Computed values

Sn6PbSi3 (Cm) was studied in PBEsol, where its formation energy equals 0.14 eV/atom.

A free-standing 2D crystal of ordered Ti0.5Hf0.5SSe was studied in SCAN, where its computed E_gap equals 0.91 eV.

trigonal Bi2SbTe3 (No. 156) was studied in PET-OMAD-S+D3(BJ) (machine-learned potential), where its lowest zone-centre optic mode frequency (negative when imaginary) equals 26.28 cm⁻¹.

Within LDA, rock-salt magnesium sulfide (No. 225) (+2% equibiaxial strain in (001), other strain components zero) is found to have a directional harmonic mean hole mass ⟨1/mh*⟩⁻¹ of 0.478 m_e, an energy relative to the unstrained structure of 8.128 meV atom⁻¹ and a half-trace of the in-plane stress tensor (compression negative) of 3.664 GPa.

Within Stillinger-Weber (force field), Zn6SSe3Te2 (P3m1) (at 1.5 GPa) is found to have an average volume per atom of 23.9 A^3/atom.

Within HSE06@PBE, trigonal HfSSe (No. 156) ([1-100] axis strained by +1.5%, remaining dimensions unchanged) is found to have a computed E_gap of 1.38 eV.

Measurements on GeO2 (P42/mnm) at ambient pressure find a volume of 9.20 Å³/atom (diffraction). rutile germania (under 9 GPa) was studied in PBEsol+D3(BJ), where its average volume per atom equals 9.1 A^3/atom.

Within PBE, HfV3Si8 (Amm2) (-0.75% uniaxial strain along [001]) is found to have a density of electronic states g(E) within roughly 0.4 eV on either side of the Fermi level of 0.549 states/eV per atom.

Within r2SCAN, rhombohedral SnCo3K2F12 (No. 166) is found to have a magnetic moment per atom of 0.17 μ_B/atom.

rhombohedral AlIn2ScO6 (No. 146) ([1-100] axis strained uniaxially by +1%) was studied in PBEsol, where its average transverse strain equals -0.325 %.

trigonal TiW3S3Se5 (No. 156) was studied in PBE+D3(BJ), where its formation energy equals -0.78 eV/atom.

monoclinic Ga3YN4 (No. 7) was studied in vdW-DF-cx, where its computed minimum direct band gap equals 1.728 eV.

Within SevenNet-0 (machine-learned potential), orthorhombic TaOS (No. 65) is found to have a formation energy of -1.77 eV/atom.

hexagonal W3Hf2N5 (No. 187) was studied in PET-OMat-S (machine-learned potential), where its average volume per atom equals 10.9 A^3/atom.

Within vdW-DF-cx, Ti2S3Te (P3m1) (remark: doubtful: it includes the strain energy of another functional's geometry) is found to have a formation energy of -1.23 eV/atom.

Within MACE-MPA-0 (machine-learned potential), trigonal Ga3In2YSc3P9 (No. 157) is found to have a lowest zone-centre optic mode frequency (negative when imaginary) of 61.44 cm⁻¹.